Computed values

- K4 O6 Sb1 Ta1 [No. 143], -4.5% strain along [0001], no Poisson relaxation: HSE06@PBE theoretical band gap 4.41 eV
- N2 Ta1 W1 [No. 156], -2% strain applied along the [0001] axis: WC theoretical band gap 0.00 eV
- Al2 Hf1 O6 Pb1 [No. 123]: HSE06@PBE theoretical band gap 3.51 eV
- ordered In0.5Ga0.5P [No. 115], fixed InGaAs2 cell: B3LYP theoretical band gap 1.00 eV [experimental value: unstrained In0.5Ga0.5P (alloy, F-43m): band gap 1.9 eV (298 K, direct, random alloy (disordered Ga/In))]
- Al3 Pt1 Ru4 Ti2 [No. 160], -3% strain applied along the [0001] axis: DFT (PBE) theoretical band gap 0.00 eV
- P2 Zn3 [No. 206]: PBEsol+D3 theoretical band gap 0.25 eV [experimental value: P2 Zn3 (tetragonal, P42/nmc): band gap 1.5 eV (direct)]
- ordered SnS1.25Se0.75 [No. 156], (0001) plane strained biaxially by +2%: DFT-LDA theoretical band gap 0.29 eV [experimental value: unstrained SnS1.25Se0.75 (alloy, P-3m1): optical gap 1.71 eV (300 K, piezoreflectance)]
- Ag1 Al1 [No. 123]: DFT (PBEsol) theoretical band gap 0.00 eV
- As1 B3 Ga3 N5 [No. 156], 2 GPa: r2SCAN meta-GGA theoretical band gap 0.00 eV
- P2Te3 [Pnma]: PBE+D3(BJ) (remark: doubtful: the gap is so narrow that the bands may be crossed or inverted) theoretical band gap 0.10 eV
- cubic perovskite CsPbBr3, (001) plane strained biaxially by +0.75%: HSE06@PBE theoretical band gap 1.93 eV
- Cr1 N4 Zr3 [No. 166]: DFT (PBE) theoretical band gap 0.00 eV
- Cs2PbGeO4 [C2]: PBE0@PBE theoretical band gap 4.44 eV
- Ag1 Cl1 S1 Sr1 [No. 129]: HSE06@PBE theoretical band gap 2.19 eV
- GaSi11 [Cm]: DFT-LDA theoretical band gap 0.00 eV
- Cu2 Ga1 O4 Sc1 [No. 164]: PBE+U theoretical band gap 1.34 eV
- Mo1 Ru2 Ti1 [No. 123]: r2SCAN+SOC theoretical band gap 0.00 eV
- O6 Pb1 Sn1 Ti2 [No. 123], 3 GPa: HSE06 hybrid DFT theoretical band gap 2.26 eV
- Nb1 Pt2 Te6 [No. 12]: optB88-vdW theoretical band gap 0.00 eV
- kagome LuMn6Sn6, (0001) plane strained biaxially by +2%: r2SCAN meta-GGA theoretical band gap 0.00 eV
- Hf1 N6 Ti2 V3 [No. 12]: DFT (PBEsol) theoretical band gap 0.00 eV
- ordered Ta0.25Nb0.75As0.5P0.5 [No. 8], +2% equibiaxial strain in (001), other strain components zero: DFT (PBEsol) theoretical band gap 0.00 eV
- O3 Pb1 Zr1 [No. 38], 6 GPa: DFT-LDA theoretical band gap 2.53 eV
- ordered Mg0.5Zn0.5O [No. 8]: HSE06@PBE theoretical band gap 3.71 eV [experimental value: Mg0.5Zn0.5O (alloy): band gap 4.5 eV (film, metastable solid solution)]
- HfTi2NbN4 [P2/m], at 4 GPa: DFT (PBEsol) theoretical band gap 0.00 eV
- LiInBr2 [P4/mmm]: LAK theoretical band gap 1.73 eV
- ordered Sn0.5Ge0.25Si0.25 [No. 115], 6 GPa: DFT-LDA theoretical band gap 0.22 eV
- Au1 Li4 Pb4 Pd3 [No. 21]: r2SCAN meta-GGA theoretical band gap 0.00 eV
- 1T-SnSSe: optB88-vdW theoretical band gap 0.57 eV [experimental value: SnSSe (alloy, P-3m1): band gap 1.59 eV (nanostructure, diffuse reflectance)]
- Cs4PCl [P-6m2]: HSE06 hybrid DFT theoretical band gap 0.85 eV
- Al1 O3 Y1 [No. 194], fixed InAlO3 cell: HSE06@PBE theoretical band gap 5.95 eV
- ordered Si0.5Ge0.5 [No. 164], -3% strain applied along the [0001] axis: B3LYP theoretical band gap 1.37 eV [experimental value: Si0.5Ge0.5 (alloy, amorphous): optical gap 1.45 eV (film, hydrogenated a-Si,Ge:H, about 50 at.% Ge, glow discharge, Tauc plot)]